Calculated properties

We ran r2SCAN on Li2U3V2O15 (I41/amd) and found that its average volume per atom is 15.2 A^3/atom.
When MnAuSb (F-43m) is calculated with r2SCAN, the average volume per atom is 21.2 A^3/atom. In experiments on it, the volume is 21.58 Å³/atom (diffraction).
When LaZn4Si3 (P4/mmm) is calculated with r2SCAN, the average volume per atom is 17.9 A^3/atom.
When TlLaSiS4 (P21) is calculated with r2SCAN+rVV10, the average volume per atom is 25.4 A^3/atom.
When NaTl2CuTe2 (Ibam) is calculated with r2SCAN+rVV10, the average volume per atom is 28.7 A^3/atom.
We ran r2SCAN+rVV10 on Ba3Cu4Sb4 (C2/m) and found that its average volume per atom is 26.3 A^3/atom.
When NbCoNiIn (F-43m) is calculated with r2SCAN, the average volume per atom is 14.6 A^3/atom.
We ran r2SCAN on Li2PtP (R3m) and found that its average volume per atom is 14.7 A^3/atom.
When Ba3Zr2Se7 (I4/mmm) is calculated with r2SCAN+rVV10, the average volume per atom is 30.1 A^3/atom.
When Sr2CrO4 (Pnma) is calculated with r2SCAN+U, the average volume per atom is 14.9 A^3/atom. In experiments on Sr2CrO4 (Pna21), the volume is 14.80 Å³/atom (diffraction).
When Mg3Ir2In (Cmmm) is calculated with r2SCAN, the average volume per atom is 16.5 A^3/atom.
When LiSn2F5 (Cc) is calculated with r2SCAN, the average volume per atom is 14.9 A^3/atom.
When RbKVSe2S (C2/m) is calculated with r2SCAN+rVV10, the average volume per atom is 30.3 A^3/atom.
We ran r2SCAN on KPu(PO4)2 (C2/m) and found that its average volume per atom is 15.9 A^3/atom.
When Ba4Ag3Au (Pmm2) is calculated with r2SCAN, the average volume per atom is 35.6 A^3/atom.
We ran r2SCAN on SrIrCu2 (R3m) and found that its average volume per atom is 20.5 A^3/atom.
We ran r2SCAN+rVV10 on NaOsH2Br8 (C2/m) and found that its average volume per atom is 26.6 A^3/atom.
When K3Mn2I8 (R-3m) is calculated with r2SCAN+U+rVV10, the average volume per atom is 42.5 A^3/atom.
When BaMgTiF7 (P21/c) is calculated with r2SCAN+U, the average volume per atom is 13.3 A^3/atom.
We ran r2SCAN+rVV10 on CsPbRhCl6 (P312) and found that its average volume per atom is 33.8 A^3/atom.
We ran r2SCAN on Nb6Cr5Fe (Immm) and found that its average volume per atom is 14.8 A^3/atom.
We ran r2SCAN on mazorite (tribasic barium phosphate) and found that its average volume per atom is 14.7 A^3/atom. Experimentally, it has a volume of 14.64 Å³/atom (diffraction).
When CaBi2O5 (P21/c) is calculated with r2SCAN, the average volume per atom is 18.3 A^3/atom.
When RbMnPu2Se4 (Cmcm) is calculated with r2SCAN+rVV10, the average volume per atom is 28.3 A^3/atom.